Calculated properties

Calculations on A15 Nb3Au (-1.5% (111) biaxial strain) with LDA yield a density of electronic states g(E) within roughly 0.2 eV on either side of the Fermi level of 1.331 states/eV per atom, an E_strained − E_unstrained of 5.251 meV per atom and an average in-plane stress (σxx + σyy)/2 (tensile > 0) of -3.461 GPa.

With HSE06, we obtain for HfTaIn4 [P4/mmm, #123] (+2% (001) biaxial strain, out-of-plane dimension fixed) a density of electronic states g(E) within roughly 0.2 eV on either side of the Fermi level of 0.436 states/eV per atom, an E_strained − E_unstrained of 10.39 meV per atom and an average in-plane stress (σxx + σyy)/2 (tensile > 0) of 3.494 GPa.

With HSE06, we obtain for Mg3Ir2RhSn3 [P-62m, #189] (lattice fixed to that of Mg3Ir2RhGa3) a density of electronic states g(E) within roughly 0.2 eV on either side of the Fermi level of 0.281 states/eV per atom.

With rVV10, we obtain for GaSnSe3 [P-31m, #162] (-0.75% (0001) biaxial strain) a density of electronic states g(E) within roughly 0.2 eV on either side of the Fermi level of 0.102 states/eV per atom, an E_strained − E_unstrained of 1.097 meV per atom and an average in-plane stress (σxx + σyy)/2 (tensile > 0) of -0.891 GPa.

With MS2, we obtain for RbLiZnF6 [P312] a density of electronic states g(E) within roughly 0.2 eV on either side of the Fermi level of 1.121 states/eV per atom.

Calculations on ScZr2MgN [P4/mmm, #123] (+2.4% (001) biaxial strain) with rSCAN yield a density of electronic states g(E) within roughly 0.2 eV on either side of the Fermi level of 0.479 states/eV per atom, an E_strained − E_unstrained of 16.99 meV per atom and an average in-plane stress (σxx + σyy)/2 (tensile > 0) of 6.022 GPa.

With LDA, we obtain for rhombohedral LaFeO3 [R-3c] (-3% uniaxial strain along [0001], other dimensions held) a density of electronic states g(E) within roughly 0.2 eV on either side of the Fermi level of 0.508 states/eV per atom, a near-EF spin polarization of -45.85 % and a highest spin magnetic moment among all atomic sites of 3.352 μB. As measured, unstrained LaFeO3 (orthorhombic perovskite, Pnma) has an ordered moment of 4.6 μB (for Fe).

With LDA (VWN), we obtain for MnRh2Al3 [P4/mmm, #123] (-0.75% (001) biaxial strain) a density of electronic states g(E) within roughly 0.2 eV on either side of the Fermi level of 0.352 states/eV per atom, a near-EF spin polarization of -9.68 % and a highest spin magnetic moment among all atomic sites of 2.231 μB.

With PBEsol, we obtain for AuSnAs [P3m1, #156] a density of electronic states g(E) within roughly 0.2 eV on either side of the Fermi level of 0.458 states/eV per atom, an average Fermi velocity of 9.792 10⁵ m/s, a Hill shear modulus of 24.38 GPa, a Young's modulus (Voigt–Reuss–Hill average) of 66.55 GPa, a C11 of 105.2 GPa and a C12 of 57.30 GPa.

With HISS, we obtain for CSi3 [Cm] a density of electronic states g(E) within roughly 0.2 eV on either side of the Fermi level of 0.021 states/eV per atom.

Calculations on TiFeCoSi [F-43m, #216] (+0.75% (001) biaxial strain) with LAK yield a density of electronic states g(E) within roughly 0.2 eV on either side of the Fermi level of 0.409 states/eV per atom, an average Fermi velocity of 2.837 10⁵ m/s, a near-EF spin polarization of 96.22 %, a highest spin magnetic moment among all atomic sites of 0.876 μB, an E_strained − E_unstrained of 1.104 meV per atom and an average in-plane stress (σxx + σyy)/2 (tensile > 0) of 1.993 GPa.

Calculations on Sn3Ge [Fm-3m, #225] with HSE03 (remark: doubtful: the k-mesh, or the interpolation on it, may be too coarse) yield a density of electronic states g(E) within roughly 0.2 eV on either side of the Fermi level of 0.568 states/eV per atom and an average Fermi velocity of 12.66 10⁵ m/s.